DFT results

Crystal  Symmetry  System  Functional  Calculated smallest direct gap [eV]  experimental value
ordered Rb0.5K1.5O  P-4m2  -  B1WC  2.980  -
brownmillerite Sr$_{2}$In$_{2}$O$_{5}$  Ima2  +1% uniaxial strain parallel to [001]  HISS  3.043  -
SrTiO$_{3}$  R$\bar{3}$  ε$_{biax}$ = -1.5% in the (10$\bar{1}$0) plane  HISS  6.167  unstrained SrTiO3 (cubic perovskite, Pm-3m): smallest direct gap = 3.77 eV (single crystal, 300 K, spectroscopic ellipsometry)
Li$_{3}$Cl$_{2}$At  Imm2  ε$_{biax}$ = +1.2% in the (001) plane  HSE06  4.284  -